DFT results

GAM predicts that the (112̄0) surface of BaZnSn [P6₃/mmc, No. 194] (9.3 Å film) (remark: doubtful: the gap is so narrow that the bands may be crossed or inverted) has a calculated energy gap of 0.13 eV.
When bulk Sr3NBi (Pm-3m) is measured, the band gap is 0.89 eV (powder, diffuse reflectance). HISS+SOC gives the (11-20) surface of Sr3NBi [P63/mmc] (10.9 Å film) (remark: doubtful: the gap is so narrow that the bands may be crossed or inverted) a calculated energy gap of 0.10 eV.